Computed values

In the lab, GaN (P63mc) shows a volume of 11.52 Å³/atom (diffraction). Calculations on NaCl-type gallium nitride with r2SCAN yield a volume per atom of 9.4 Å³/atom.
Calculations on titanium tantalum antimonide (TiTaSb) in I4/mmm (applied [001]–[110] shear of +1.8%) with SevenNet-0 (machine-learned potential) (remark: without LO-TO splitting) yield a top zone-centre optical mode of 191 1/cm.
With PBE0-1/3, we obtain for SO3 in P21/c (+2% biaxial strain in the (010) plane) a calculated electronic band gap of 9.25 eV.
With PET-OMAD-S (machine-learned potential), we obtain for cesium thallium copper bromide (CsTlCu2Br4) in I222 a highest Γ-point phonon frequency of the simulation cell of 307.4 1/cm.
Calculations on scandium manganese silver carbide (Sc2MnAgC) in P4/mmm (uniaxial strain ε = +1.5% along [001]) with PBEsol yield a DOS within ~0.4 eV of EF of 0.704 states/eV per atom, a highest Γ-point phonon frequency of the simulation cell of 706.8 1/cm, a largest local spin magnetic moment μ_spin of 2.227 Bohr magnetons, an E_strain of 2.280 meV/atom and a σ (uniaxial, tension positive) of 3.414 GPa.
Calculations on yttrium aluminum silicide (YAlSi) in Cmcm with r²SCAN+D3(BJ) yield a DOS within ~0.2 eV of EF of 0.260 states/eV per atom.
With DSH, we obtain for Pb2HfGeO8 in Immm a calculated electronic band gap of 2.62 eV.
Calculations on sodium rhodium telluride (NaRhTe2) in R-3m with HSE06 yield a lowest zone-center optical phonon frequency (negative if imaginary) of 86.78 1/cm.
With PBEsol, we obtain for Ga7P3As3Sb in R3m a lowest zone-center optical phonon frequency (negative if imaginary) of 33.23 1/cm.
Calculations on MgZn3S2Se2 in Cmm2 with r2SCAN (remark: without LO-TO splitting) yield a top zone-centre optical mode of 353 1/cm.
With MACE-MPA-0 (machine-learned potential), we obtain for BiSbGeO5 in Cm an isotropic shear modulus μ (Hill approximation) of 32.71 GPa, a Hill-averaged Young's modulus of 79.24 GPa, a highest Γ-point phonon frequency of the simulation cell of 775.3 1/cm, a mixing enthalpy with respect to Cmc21 Bi2GeO5 and Cmc21 Sb2GeO5 of -0.083 meV/atom, a Hill-averaged Poisson ratio of 0.211 and a longitudinal wave speed cL in a polycrystal of 3.692 km s⁻¹.
With PBEsol, we obtain for Nb2Cu in P21/m a DOS within ~0.2 eV of EF of 0.801 states/eV per atom.
Experiment gives LaNi2Si (R-3m) a volume of 17.63 Å³/atom (293 K, diffraction). With SOGGA, we obtain for lanthanum nickel silicide (LaNi2Si) in Pmmn a volume per atom of 16.7 Å³/atom.
Calculations on titanium zinc germanide (TiZn2Ge) in C2/m with BEEF-vdW yield a DOS within ~0.4 eV of EF of 0.420 states/eV per atom.
Calculations on ordered Zr0.5Ti0.5 in P-3m1 (4/4 superlattice) with HSE06 yield a DOS within ~0.4 eV of EF of 0.776 states/eV per atom.
Calculations on the Ta-Cu-Al compound TaCu2Al3 in P4mm with MACE-MPA-0 (machine-learned potential) yield a volume per atom of 14.6 Å³/atom.
Calculations on cubic FeBaO3 in Pm-3m (at p = 3 GPa) with OFR2 yield a DOS within ~0.2 eV of EF of 0.227 states/eV per atom, a spin polarization near the Fermi level of -23.19 % and a largest local spin magnetic moment μ_spin of 2.841 Bohr magnetons.
When Mg0.25Zn0.75O (alloy, wurtzite, P63mc) is measured, the band gap is 3.8 eV (film, 300 K, optical absorption). Calculations on MgZn3O4 in P-4m2 (on the lattice of CdZn3O4) with HSE06 yield a calculated Eg (direct) of 2.686 eV.
With r2SCAN, we obtain for sodium thallium barium bromide (NaTlBa2Br6) in R3 a calculated electronic band gap of 4.53 eV.
With AFQMC, we obtain for B2NP in I-42d an E_coh of 5.580 eV atom⁻¹.
Calculations on mercury cadmium zinc telluride (HgCd2Zn3Te6) in P3m1 with PBEsol yield a mh* (harmonic average over directions) of 0.122 mₑ, an isotropic shear modulus μ (Hill approximation) of 17.69 GPa, a Hill-averaged Young's modulus of 46.93 GPa, a stiffness matrix element C11 of 71.03 GPa and a stiffness matrix element C12 of 31.66 GPa.
With PBEsol, we obtain for RaNiBr6 in R-3m (remark: without LO-TO splitting) a top zone-centre optical mode of 257 1/cm.
With PET-MAD-S 1.6 (machine-learned potential), we obtain for the Y-Rh-Sn compound YRh2Sn in I4/mmm (remark: doubtful: it relaxed to a cell whose proportions differ from the given one's by over 8%) an E_form of -0.82 eV atom⁻¹.
With HSE06, we obtain for ZrMoSi6 in P4/mmm a DOS within ~0.2 eV of EF of 0.518 states/eV per atom, a spin polarization near the Fermi level of -1.56 % and a largest local spin magnetic moment μ_spin of 0.587 Bohr magnetons.
With PBEsol, we obtain for NaYSTe in Cmmm an electron band mass of 0.32 mₑ.
Calculations on NiSrSiN in P4/nmm (at the lattice parameters of SrNiGeN) with OFR2 (remark: doubtful) yield a DOS within ~0.2 eV of EF of 0.318 states/eV per atom.
With HSE12, we obtain for the Mg-Y-Au-Cd compound MgYAu2Cd2 in P-3m1 a volume per atom of 21.4 Å³/atom.
Calculations on Pt2Te2ClF3 in P1 with vdW-DF3-opt1 yield a calculated Eg (direct) of 1.117 eV.
Calculations on the Ca-Rh-Co compound Ca2Rh3Co in R-3m with r²SCAN+rVV10 yield a net magnetic moment μ of 0.35 Bohr magnetons per atom.
With HSE06, we obtain for FeSi in Pm-3m (+1% biaxial strain in the (110) plane) a volume per atom of 10.1 Å³/atom.
When TiS (P63/mmc) is measured, the volume is 15.18 Å³/atom (diffraction). With LDA, we obtain for TiS in P63/mmc a volume per atom of 14.0 Å³/atom.
Calculations on tungsten(III) oxide in P63/mmc with rVV10 yield a lowest zone-center optical phonon frequency (negative if imaginary) of -373.8 1/cm.